Formula, Space group, Case, Theory, Remark, Result, expt.
BaPt2In2, I4/mmm, -, DFT-PBEsol, -, "density of states within about 0.2 eV of the Fermi level 0.584 states/eV per atom; Drude plasma energy (mean over directions) 5.276 eV; Drude plasma energy (in the basal plane) 5.580 eV; Drude plasma energy (along c) 4.610 eV; resistivity times mean free path, ρλ (mean over directions) 12.38 10⁻¹⁶ Ω m²; resistivity times mean free path, ρλ (in the basal plane) 10.73 10⁻¹⁶ Ω m²", -
orthorhombic GeSSe, "I2₁2₁2₁, #24", -, PET-MAD-S 1.6 (machine-learned potential), -, bulk modulus 22 GPa, -
rhombohedral Al₅As₆In, "R3, #146", -, DFT-PBEsol, -, elastic constant C33 140.5 GPa; elastic constant C44 29.07 GPa; Poisson's ratio (Hill average) 0.279; Vickers hardness (empirical estimate) 5.399 GPa; longitudinal speed of sound in a polycrystal 5.348 km/s; transverse speed of sound in a polycrystal 2.959 km/s, -
Fe3Se, Cmcm, -, optPBE-vdW, doubtful: it relaxed to a cell whose proportions differ from the given one's by over 8%, net moment 1.9 μB per atom, -
hexagonal CaCdHP, "P6₃mc, #186", -, DFT-PBEsol, -, elastic constant C13 33.18 GPa; elastic constant C33 78.04 GPa; elastic constant C44 41.03 GPa; Poisson's ratio (Hill average) 0.227; longitudinal speed of sound in a polycrystal 5.054 km/s; transverse speed of sound in a polycrystal 3.004 km/s, -
rhombohedral AgCl₆Na₂Rh, "R3, #146", -, PET-OMat-S+D3(BJ) (machine-learned potential), doubtful: it relaxed to a cell whose proportions differ from the given one's by over 8%, bulk modulus 23 GPa, -
tetragonal CN₃TaTi₃, "P4/mmm, #123", -, mBEEF, -, theoretical band gap 0.0 eV, -
orthorhombic Au₄Fr₄SSe₃, "Imm2, #44", -, optB86b-vdW, -, theoretical smallest direct gap 1.724 eV, -
RbAgF5, C2/m, -, r2SCAN+D3(BJ), -, volume 15 Å³ per atom, -
rhombohedral Ba₂SSe, "R3̄m, #166", same cell size and shape as Pb₂SSe, DFT (LDA), -, theoretical band gap 1.1 eV, -
fergusonite LaNbO4, C2/c, +0.8% uniaxial strain along [001], WC, -, theoretical band gap 3.9 eV, "unstrained LaNbO4 (monoclinic fergusonite, C2/c): band gap = 4.35 eV (powder, UV-vis diffuse reflectance)"
Ba2IrCu, R3m, -, optPBE-vdW, without LO-TO splitting, top optical phonon 177 cm⁻¹, -
SbSBr, C2/m, at 8 GPa, MACE-MPA-0+D3(BJ) (machine-learned potential), without LO-TO splitting, top optical phonon 346 cm⁻¹, -
La2HfZrO7, Cm, at 15 GPa, r2SCAN+D3(BJ)-ATM, -, theoretical band gap 3.5 eV, -
A15 Cr3Pt, Pm-3n, -, DFT-r2SCAN, -, energy of formation 0.2 eV per atom, -
rhombohedral Al₂InN₄Sc, "R3̄m, #166", "(0001) biaxial strain, ε∥ = -3.6%, ε⊥ = 0", PET-OMAD-S (machine-learned potential), -, "energy relative to the unstrained cell 50.52 meV/atom; mean in-plane stress, positive in tension -24.62 GPa", -
tetragonal CoGa₅La, "P4/mmm, #123", -, DFT-r2SCAN, -, volume 18 Å³ per atom, -
tetragonal Al₂Cu₂IrNiTi₂, "P4̄m2, #115", -, BLYP, doubtful: it includes the strain energy of another functional's geometry, energy of formation -0.6 eV per atom, -
orthorhombic GeMgO₄Zn, "Imma, #74", same cell size and shape as MgZnSnO₄, DFT-r2SCAN, -, mean distance to the nearest neighbour 1.972 Å; mean distance from the Ge site to its 6 nearest neighbours 1.981 Å, -
monoclinic O₆PbSe₂, "P2₁/c, #14", -, DFT-PBEsol, -, energy of formation -0.8 eV per atom, -
hexagonal Pd₂Si, -, -, MACE-MPA-0 (machine-learned potential), -, volume 14 Å³ per atom, volume = 13.94 Å³/atom (diffraction)
orthorhombic Ni₅Si, "Cmmm, #65", -, DFT (LDA), -, volume 10 Å³ per atom, -
CdRh2In, Fm-3m, -, DFT-HSE06, -, volume 16 Å³ per atom, -
CaMgAu2Sn, I-4m2, -, HISS, -, lowest optical phonon at the zone centre (negative if imaginary) 52.11 cm⁻¹, -
hexagonal CaSi₂, "P6/mmm, #191", same cell size and shape as BaSi₂, PBEsol+SOC, -, density of states within about 0.2 eV of the Fermi level 0.542 states/eV per atom, -
Zr3P4, R-3m, -, DFT-PBEsol, -, volume 19 Å³ per atom, -
monoclinic AlB₃N₃P, "Cm, #8", -, GFN1-xTB (tight binding), -, mean electron mass 1.06 electron masses, -
tetragonal HfO₆TaV, "P4₂nm, #102", -, PET-OMat-S (machine-learned potential), -, elastic constant C44 63.53 GPa; Poisson's ratio (Hill average) 0.321; longitudinal speed of sound in a polycrystal 6.371 km/s; transverse speed of sound in a polycrystal 3.275 km/s; elastic Debye temperature 477.8 K, -
trigonal Ca₂CdP₂, "P3m1, #156", -, DFT-PBEsol, doubtful, mean electronic relative permittivity 9.992; mean lattice thermal conductivity at 300 K 2.307 W/(m K); lattice thermal conductivity along the c axis at 300 K 2.213 W/(m K); mean lattice thermal conductivity at 300 K with a single isotope of each element 2.326 W/(m K); long-wavelength refractive index (mean over directions) 3.161, -
monoclinic AlIn₃P₃Sb, "Cm, #8", same cell size and shape as Ga₃AlP₃Sb, DFT-HSE06, -, theoretical band gap 0.9 eV, -
Ta3Pd2, I4/mmm, "+2% biaxial strain in the (001) plane, other dimensions held", DFT-HSE06, -, theoretical band gap 0.0 eV, -
tetragonal AlCo₄Ga₅Ir₂, "I4/mmm, #139", -, SevenNet-l3i5 (machine-learned potential), -, volume 13 Å³ per atom, -